First-principles data

| Compound | Symmetry | Case | Theory | Remark | Result | observed |
|---|---|---|---|---|---|---|
| rhombohedral Ge2TeSe (11-20) surface | #160 | 6.1 Å thick film | DFT-PBEsol | - | conduction band minimum below the vacuum level 4.34 eV | - |
| Li2PbGeS4 | I-42m | (100) surface, 13.0 Å film | PET-OMat-S (machine-learned potential) | - | E_surf 0.34 J/m2 | - |
| TiWTaC3 | Pm | neutral Ta vacancy (site 1 of 2), 24-atom cell | DFT-PBE | - | mean density of states in a window of roughly ±0.4 eV centred on EF 0.330 states/eV per atom | - |
| Bi2O2Se | I4/mmm | neutral Se vacancy, 25-atom cell | DFT-PBEsol | - | average nearest-neighbor outward relaxation at the defect site 0.013 Å; greatest distance moved by any host atom 0.035 Å | - |
| InBAlAs3 | Imm2 | (100) surface, 7.6 Å film | DFT-PBEsol | - | work function φ 4.57 eV | - |
| CdI2-type platinum diselenide | - | - | DFT-PBE | - | mean density of states in a window of roughly ±0.2 eV centred on EF 0.245 states/eV per atom; mean Fermi speed 4.763 10⁵ m/s | - |
| cubic Ba2YNbO6 (BYNO) | #225 | - | r2SCAN+rVV10 | - | V/N 15.0 Å³/atom | volume = 14.99 Å³/atom (diffraction) |
| perovskite-type Rh3ScB | - | - | DFT-PBE | - | mean density of states in a window of roughly ±0.4 eV centred on EF 0.533 states/eV per atom | - |
| orthorhombic Sb2SSeI2 | #26 | two-dimensional structure, 1-layer slab | DFT (LDA) | - | ionization potential (IP) 5.99 eV | - |
| tetragonal Fe3O4 (ferroferric oxide) | #141 | - | DFT-PBE | not the ground state | lattice parameter a 6.022 Å; lattice constant c 8.520 Å | - |
| trigonal K3Cl2Br | #164 | neutral vacancy on the bromine sublattice (V_Br), relative to the pure elements, supercell of 36 atoms | MACE-MPA-0 (machine-learned potential) | - | formation energy 2.87 eV | - |
| hexagonal TiHfSbP | #186 | chlorine-for-phosphorus substitution (Cl_P), 1 of 8 replaced | MACE-MPA-0 (machine-learned potential) | - | energy of substitution 2.01 eV | - |
| molybdenum(VI) oxide-II | - | two-dimensional structure, 1-layer slab | SCAN | - | CBM effective mass 0.60 m₀ | - |
| tetragonal SnAuCu (001) surface | #139 | 19.4 Å thick film | DFT (LDA) | - | mean density of states in a window of roughly ±0.2 eV centred on EF 0.436 states/eV per atom | - |
| monoclinic Zr2Hf3N5 | #12 | - | DFT-PBE | - | lattice parameter a 10.70 Å; length of lattice vector b 3.218 Å; lattice constant c 7.915 Å | - |
| MoVS4 | P-6m2 | Al substituting for V, 1 in 4 | DFT (LDA) | doubtful: it includes the strain energy of another functional's geometry | energy of substitution 2.46 eV | - |